Simulation summary

r²SCAN gives Ta2BeB3 (Fmmm) a calculated band gap of 0.0 eV. rev-vdW-DF2 predicts that SnBr<sub>2</sub>F<sub>2</sub> (#139) has a formation energy per atom of -1.6 eV per atom. GGA-PBE predicts that the (0001) face of CsPt<sub>2</sub>Sn (#166) has a work function of 1.8 eV. When KHF2 (I4/mcm) is measured, the volume is 13.68 Å³/atom (diffraction). r2SCAN+rVV10 gives α-KHF<sub>2</sub> (#140) a cell volume per atom of 13 A^3/atom. HSE06 predicts that KAuH<sub>2</sub> (#166) has a calculated min. direct gap of 4.14 eV. GGA-PBE gives the (112) face of SrAu<sub>2</sub>Si<sub>2</sub> (#139) an E<sub>surf</sub> of 0.8 J/m². Experiment gives Be3N2 (Ia-3) a band gap of 3.8 eV (film, ellipsometry). HSE06 gives alpha-Be<sub>3</sub>N<sub>2</sub> a calculated band gap of 4.6 eV. r2SCAN+rVV10 gives BiHg2O(BO3) (Cm) a crystal density of 8.93 g/cc, a formation energy with respect to competing phases of 81 meV/atom and an E<sub>coh</sub> per atom of 4.03 eV per atom. HSE (33% exact exchange) with PBEsol spin-orbit shift predicts that 400 °C-annealed GaAs with a GaSb content of 8% and zinc doping of 10^19.35 cm⁻³ (growth conditions: 500 °C, anion share 0.6, 10^−1 bar hydrogen) has an acceptor energy level of 0.0226 eV. r²SCAN gives DyLuS3 (Pnma) a shear modulus G of 49 GPa and a Young modulus of 125 GPa. r²SCAN predicts that Hf<sub>6</sub>Hg<sub>4</sub>C<sub>5</sub> (#166) (face: (0 1 14)) has a weighted surface energy of the Wulff shape of 0.89 J/m², a dominant facet family's share of the equilibrium crystal shape (ECS) area of 56 %, a flatness of the Wulff construction of 2.93, a Wulff shape elongation of 1 and a 5 nm particle formation energy of -0.618 eV per atom. r²SCAN gives the (111) face of PtSi<sub>51</sub> (#1) an E<sub>surf</sub> of 1.6 J/m². In experiments on PbZrO3 (Pbam), the volume is 14.27 Å³/atom (100 K, diffraction). r²SCAN predicts that orthorhombic PbZrO<sub>3</sub> has a cell volume per atom of 14 A^3/atom. HSE06 predicts that CuAlSeS (I212121) has a calculated band gap of 2.7 eV. r2SCAN+rVV10 predicts that PtSnO<sub>4</sub> (#14) has a cell volume per atom of 11 A^3/atom. r2SCAN+rVV10 gives Tl<sub>8</sub>Sm<sub>7</sub>InSe<sub>16</sub> (#10) (non-spin-polarized) a crystal density of 7.17 g/cc. HSE (33% exact exchange) with PBEsol spin-orbit shift gives GaSb, doped with 10^19.88 cm⁻³ Cd, grown at 700 °C with anion share 0.9 an acceptor energy level of 0.0128 eV. r²SCAN gives Ru2B4H (P-6m2) (no spin) a calculated band gap of 0.0 eV. r²SCAN predicts that Pt<sub>2</sub>Sc<sub>2</sub>O<sub>7</sub> (#227) has a magnetic moment of 0.0 μB/atom. r²SCAN predicts that Ca<sub>3</sub>Cu<sub>2</sub>Si<sub>2</sub> (#164) has a crystal density of 2.87 g/cc, a formation energy with respect to competing phases of 19 meV/atom, an E<sub>coh</sub> per atom of 3.75 eV per atom and a DOS at E<sub>F</sub> of 0.40 per eV per atom. r²SCAN predicts that the (212) face of Pd<sub>4</sub>P (#114) has an E<sub>surf</sub> of 1.5 J/m². vdW-DF-cx predicts that the (01-15) face of Rb<sub>2</sub>Sn<sub>2</sub>O<sub>3</sub> (#166) has an E<sub>surf</sub> of 0.5 J/m². r2SCAN+rVV10 gives the (001) face of NiTi<sub>2</sub>S<sub>4</sub> (#12) a work function of 4.7 eV. r²SCAN predicts that CaYPd<sub>2</sub> (#1) has a crystal density of 6.06 g/cc, an E<sub>coh</sub> per atom of 4.35 eV per atom and a DOS at E<sub>F</sub> of 0.368 per eV per atom.